At the HSE level, Cs3Mo2N5 [R-3c] (element: Cs) shows a mean cesium binding energy at interstitial sites of 0.39 eV, a volumetric swelling on cesium uptake of 0.9 % and a calculated E_g after Cs filling of 0.00 eV.
At the self-consistent phonons (a learned potential corrected by r²SCAN+U, on DFT's structure as the potential relaxed it when warm) level, BiFeO4 [I41md] shows a SCPH dynamic stabilisation temperature (r2SCAN+U-corrected ML potential) of 0.0 K, a σ (anharmonicity, no ZPM, 300 K, SCPH, r²SCAN+U-corrected potential) of 0.21, a lowest cell-doubling phonon frequency in the static limit (SCPH, 300 K, r2SCAN+U-corrected MLIP) of 60 cm⁻¹, a static frequency of the lowest Γ-point optical phonon at room temperature (SCPH, r2SCAN+U-corrected potential) of 90 cm⁻¹, a static phonon frequency ω of the lowest-lying q = 0 optical mode, if polar, calculated by SCPH at room temperature with a potential corrected to the r2SCAN+U level of 90 cm⁻¹ and a minimum static SCPH frequency in the superlattice at room temperature with an r2SCAN+U-corrected potential of 49 cm⁻¹.
At the r²SCAN level, barium lanthanum titanium oxide (BaLa4Ti4O15) [P3c1] shows an average volume per atom of 12.7 Å3/atom.
At the r²SCAN level, MgScGaTiO6 [R3] shows an average volume per atom of 10.4 Å3/atom.
At the phonons at Γ and the response to a field (r²SCAN+rVV10) level, ordered TlIn0.5Ga0.5Te2 [P42/mcm] shows a static dielectric constant used in AMSET of 30.4 and an effective polar optical phonon energy ħω_po of 9 meV.
According to r²SCAN, the (021) surface of CaDy2Ta2WN6 [Pnma] has a WF of 2.47 eV.
According to HSE, radium gallium nitride (Ra3GaN3) [P21/c] has a calculated minimum direct energy gap of 1.53 eV.
At the r²SCAN+rVV10 level, copper beryllium telluride (Cu2Be13Te14) [Pm] shows a magnetization M of 0.00 Bohr magnetons per atom.
At the r²SCANh level, AlRe3O12 [R3m] shows an average volume per atom of 17.0 Å3/atom.
According to HSE, Na2CuAsSe2S2 [C2] has a calculated minimum direct energy gap of 2.03 eV.
At the r²SCAN level, thorium vanadium nitride (ThVN3) [R3c] shows a bulk modulus B of 167 GPa.
According to r²SCAN+U, potassium cobalt oxide (KCoO2) [R-3m] (temperature: 300, grain: 20) has a r2SCAN+U Boltzmann-transport lattice thermal conductivity κ_l along the highest-κ direction at room temperature of 41.20 W/(m·K), an average lattice thermal conductivity of the isotopically pure crystal at room temperature (BTE, r2SCAN+U) of 33.55 W/(m·K), a four-phonon scattering fraction for heat-carrying modes at room temperature from the Boltzmann transport equation with r2SCAN+U of 13.0 %, a mean free path at which the normalized cumulative κ_ph reaches 0.5 at room temperature in r²SCAN+U BTE calculations of 30.5 nm, a κ_L along a at room temperature (BTE, r2SCAN+U) of 41.20 W/(m·K) and a lattice thermal conductivity along the b axis at room temperature (BTE, r2SCAN+U) of 41.20 W/(m·K).
According to r²SCAN, silver magnesium fluoride (Ag2MgF8) [P21/c] has a calculated E_g of 1.77 eV.
According to Boltzmann equation in r²SCAN+rVV10, rubidium titanium tantalum oxide (RbTiTaO5) [Pnma] (temperature: 300) has an average lattice thermal conductivity at room temperature (r2SCAN+rVV10) of 2.87 W/(m·K), a smallest eigenvalue of the κ_L tensor at room temperature (r2SCAN-BTE) of 1.17 W/(m·K), a lattice thermal conductivity anisotropy ratio κ_max/κ_min at room temperature (BTE, r2SCAN) of 4.18, an average phonon linewidth-to-frequency ratio at room temperature from the Boltzmann transport equation with r2SCAN of 2.56 % and an off-diagonal fraction κ_OD/κ_L at room temperature (BTE, r2SCAN) of 12.70 %.
According to r²SCAN, hafnium aluminum germanide (HfAl2Ge) [I4/mmm] has a bulk modulus B of 118 GPa.
At the Meep, on r²SCAN with the gap of HSE06 level, magnesium palladium sulfide (MgPdS2) [C2/m] (gap: HSE06, wavelength: 193, period: 100, width: 30, height: 150) shows a wire grid polarizer contrast ratio at 193 nm of 32.5 dB and a WGP transmission T (λ = 193 nm) of 27 %.
At the r²SCAN level, Mo3Bi2 intermetallic [I4/mmm] shows a bulk modulus B of 55 GPa.
At the r²SCAN level, L12 Fe3Ge shows an average volume per atom of 12.3 Å3/atom. Measurements on Fe3Ge (P63/mmc) find a volume of 12.21 Å³/atom (diffraction).
At the first-order quasi-harmonic phonons in HSE06 (with r²SCAN's k-mesh correction) level, lanthanum palladium selenide (LaPd3Se4) [Pm-3n] shows a HSE06 volume at room temperature including vibrational effects of 22.21 Å3/atom and a HSE06 share of the thermal expansion from γ > 0 modes offset by γ < 0 modes at room temperature of 5 %.
At the r²SCAN+rVV10 level, lanthanum telluride (La2Te5) [Cmcm] shows a magnetization M of 0.00 Bohr magnetons per atom.
At the r²SCAN+rVV10 level, rubidium thallium lanthanum sulfide (RbTl2LaS3) [P21/m] shows an E_form of -1.41 eV per atom.
At the r²SCANh level, TaNbO5 [Cc] shows a total (electronic + ionic) dielectric constant of 32.9.
According to HSE, Sr3Al2O6 [R3c] has an average volume per atom of 15.3 Å3/atom.
At the r²SCAN+rVV10 level, the (10-1) surface of SrHf3S6 [C2/m] shows a WF of 3.75 eV.